| compound | symmetry | case | lab value | theory | remark | result |
|---|---|---|---|---|---|---|
| inverse perovskite AlSc3N | - | - | - | PBEsol | doubtful: it includes the strain energy of another functional's geometry | ΔEf -1.26 eV per atom |
| SiO2 | P6222 | -0.75% uniaxial strain along [1-100] | unstrained SiO2 (P6222): volume = 13.23 Å³/atom (diffraction) | non-SCC DFTB (tight binding) | - | V/N 13.0 Å^3/atom |
| TiGeO4 | No. 30 | - | - | HSE06 | - | calculated lowest direct band-gap energy E_dir 4.332 eV |
| Sn2NiCu2Ag3 | No. 6 | (001) plane strained biaxially by -0.75% | - | PET-OMat-S (machine-learned potential) | - | elastic strain energy 0.648 meV per atom; average in-plane normal stress (+ tensile, − compressive) -0.813 GPa |